First-principles data

Experiment gives Cu2ZnSiTe4 (tetragonal, I-42m) a band gap of 1.47 eV. At the HSE06 level, Cu2ZnSiTe4 (I-4) shows a calculated lowest direct bandgap of 1.556 eV.
At the HSE06 level, LiPbIrH6 (F-43m) shows a calculated lowest direct bandgap of 2.781 eV.
At the LDA (VWN) level, alpha-KrF2 (I4/mmm) (at 8 GPa) shows a calculated lowest direct bandgap of 3.103 eV.
According to mBEEF, TaInSe₄ (P2/c, monoclinic) (+2% uniaxial strain along [100]) (remark: doubtful: the gap is so narrow that the bands may be crossed or inverted) has a calculated lowest direct bandgap of 0.421 eV.
At the rVV10 level, Cl (R-3m) (remark: doubtful: two programs disagree under rVV10) shows a calculated lowest direct bandgap of 1.057 eV.
According to HLE17, Cd₂CaCs₂Se₄ (C2/m, monoclinic) (-2% biaxial strain in the (010) plane) has a calculated lowest direct bandgap of 2.247 eV.
According to rMGGAC, AlBAs₂ (P-4m2, tetragonal) (+0.8% uniaxial strain along [001]) has a calculated lowest direct bandgap of 1.472 eV.
At the HSE06 level, BaYCuSe3 (Cmcm) shows a calculated lowest direct bandgap of 2.093 eV.
According to HSE06, MoWSrBaO₈ (I-4, tetragonal) has a calculated lowest direct bandgap of 5.784 eV.
At the HSE06 level, TiCdCu₂S₂Se₂ (Fmm2, orthorhombic) shows a calculated lowest direct bandgap of 1.731 eV.
At the HSE06+D3(BJ) level, BiTlSe3 (R3m) shows a calculated lowest direct bandgap of 1.066 eV and a hole effective mass (harmonic mean over directions) of 0.357 mₑ.
According to HSE06, ordered Si₀.₅Ge₀.₅ (P-3m1, trigonal) has a calculated lowest direct bandgap of 0.812 eV.
Measurements on unstrained AlLaO3 (perovskite, R-3c) find a band gap of 5.6 eV. At the r2SCAN+D3(BJ)-ATM level, AlLaO₃ (Imma, orthorhombic) (on the lattice of YAlO3) shows a calculated lowest direct bandgap of 4.210 eV.
As measured, MoO3 (orthorhombic alpha-MoO3, Pnma) has a smallest direct gap of 3.2 eV (nanostructure, diffuse reflectance spectroscopy). According to HISS, MoO₃ (Cc, monoclinic) has a calculated lowest direct bandgap of 4.292 eV.
According to mBEEF, Sc₂LiNaTe₄ (I-4, tetragonal) (on the lattice of NaLiGa2Te4) has a calculated lowest direct bandgap of 2.468 eV.
According to HSE06, Ga₃SbS₃ (Cm, monoclinic) has a calculated lowest direct bandgap of 0.865 eV.